Compound & Space group & Case & Theory & Remark & Result & measured \\
\hline
TaTi2O6 & P-31m & P-31m order with 33% unlike pairs & DFT-HSE06 & - & maximum spin magnetic moment on a single atom 0.740 μB & - \\
HgCoC4N4Se4 & I-4 & -0.8% biaxial strain in the (001) plane & DFT (LDA) & - & maximum spin magnetic moment on a single atom 2.373 μB & - \\
ReMgF6 & No. 148 & under 10 GPa pressure & DFT-PBEsol & doubtful: two programs disagree under PBEsol & maximum spin magnetic moment on a single atom 2.483 μB & - \\
MnAl (manganese aluminum) & No. 221 & collinear uudd ordering & DFT-HSE06 & - & maximum spin magnetic moment on a single atom 3.390 μB & MnAl (τ, P4/mmm): ordered moment = 1.94 μB (for Mn) \\
FeCoC & P2/m & spins parallel & DFT (LDA) & - & maximum spin magnetic moment on a single atom 0.980 μB & - \\
LaV2O6 & C2/m & - & vdW-DF2 & - & maximum spin magnetic moment on a single atom 0.506 μB & - \\
IrCsF6 & No. 166 & -0.75% uniaxial strain parallel to [0001] & HSEsol & - & maximum spin magnetic moment on a single atom 1.383 μB & - \\
Li3CeSb2 & P-3m1 & - & r2SCAN+SOC & - & maximum spin magnetic moment on a single atom 0.993 μB; maximum on-site orbital magnetic moment (absolute value) 0.206 μB & - \\
ScCr2AlO6 & R3 & +1.6% uniaxial strain along [0001], other dimensions held & MGGAC & - & maximum spin magnetic moment on a single atom 2.878 μB & - \\
C12H12Cl4CuN2 & No. 2 & - & r2SCAN+D3(BJ)-ATM & - & maximum spin magnetic moment on a single atom 0.553 μB & - \\
Ga2MnSbO8 & No. 65 & under 20 GPa pressure & HSEsol & - & maximum spin magnetic moment on a single atom 2.469 μB & - \\
cubic VSrO3 & - & +1.5% uniaxial deformation along [110], cell otherwise fixed & DFT-PBEsol & doubtful & maximum spin magnetic moment on a single atom 0.262 μB & - \\
CuLaSb2O7Cl & No. 123 & under 12 GPa pressure & PBEsol+SOC & - & maximum spin magnetic moment on a single atom 0.508 μB; maximum on-site orbital magnetic moment (absolute value) 0.033 μB & - \\
Ni2Rb3F9 & No. 194 & - & PBE+U & - & maximum spin magnetic moment on a single atom 2.290 μB & - \\
C10H14N4NiO10 & No. 2 & under 6 GPa pressure & PBEsol+SOC & - & maximum spin magnetic moment on a single atom 1.542 μB; maximum on-site orbital magnetic moment (absolute value) 0.115 μB & - \\
FeMgLiO3 & No. 44 & +1.5% uniaxial strain parallel to [001] & LDA+U & - & maximum spin magnetic moment on a single atom 4.114 μB & - \\
VTi2ScO6 & No. 146 & R3-ordered, unlike-pair fraction 25% & DFT-r2SCAN & - & maximum spin magnetic moment on a single atom 2.373 μB; energy relative to the R3 ordering with 100% unlike pairs -13.79 meV per atom & - \\
SnCoRhTi & No. 160 & - & MS1 & - & maximum spin magnetic moment on a single atom 1.611 μB & - \\
C14H24CoN2O15As4 & No. 15 & constrained to the C14H24CoN2O15P4 lattice & PBEsol+SOC & doubtful: the run may have ended in a false, metastable or unconverged electronic or spin state & maximum spin magnetic moment on a single atom 0.976 μB; maximum on-site orbital magnetic moment (absolute value) 0.036 μB & - \\
RuCo3Y2Ge4 & No. 115 & - & PBEsol+SOC & - & maximum spin magnetic moment on a single atom 0.467 μB; maximum on-site orbital magnetic moment (absolute value) 0.023 μB & - \\
TlErS2 & P63/mmc & - & TASK & - & maximum spin magnetic moment on a single atom 2.858 μB & - \\
C12H12Br2Cl2CuN2 & P-1 & +3% biaxial strain in the (001) plane, other dimensions held & rVV10 & - & maximum spin magnetic moment on a single atom 0.475 μB & - \\
CrB2 (chromium diboride) & No. 65 & ferromagnetic alignment & DFT-r2SCAN & - & maximum spin magnetic moment on a single atom 2.024 μB & CrB2 (hexagonal C32 (AlB2-type), P6/mmm): ordered moment = 0.5 μB (single crystal, for Cr, neutron scattering) \\
AlIrCa2O6 & No. 12 & constrained to the Ca2IrGaO6 lattice & DFT (LDA) & - & maximum spin magnetic moment on a single atom 0.000 μB & - \\
MnCuRbTe2 & No. 119 & +2.4% uniaxial deformation along [001], cell otherwise fixed & DFT-r2SCAN & - & maximum spin magnetic moment on a single atom 4.320 μB; E_strain 1.750 meV per atom; uniaxial normal stress (compression negative) 0.860 GPa & - \\
NpCs2Br6 & No. 225 & - & DFT-r2SCAN & not the ground state & maximum spin magnetic moment on a single atom 3.153 μB & - \\
LaRu2FeO6 & R3 & +2.4% biaxial strain in the (0001) plane & DFT-HSE06 & - & maximum spin magnetic moment on a single atom 4.089 μB & - \\
Ir2FeCr & No. 47 & +3% (001) biaxial strain, out-of-plane dimension fixed & HISS & doubtful: the run may have ended in a false, metastable or unconverged electronic or spin state & maximum spin magnetic moment on a single atom 3.628 μB & - \\
beta-triuranium octoxide & - & - & rVV10+U & - & maximum spin magnetic moment on a single atom 0.889 μB; relative energy vs. the Cmmm polymorph -87.56 meV per atom & - \\
AmOCl (americium oxychloride) & No. 129 & +2.25% uniaxial strain parallel to [110] & DFT-r2SCAN & - & maximum spin magnetic moment on a single atom 6.010 μB & - \\
PuF3 (plutonium trifluoride) & No. 194 & +0.8% uniaxial strain parallel to [11-20] & DFT-r2SCAN & - & maximum spin magnetic moment on a single atom 4.992 μB & - \\
NiCr2SnO6 & R3 & - & DFT-PBEsol & - & maximum spin magnetic moment on a single atom 2.794 μB; directionally averaged hole effective mass (harmonic mean) 3.759 m0 & - \\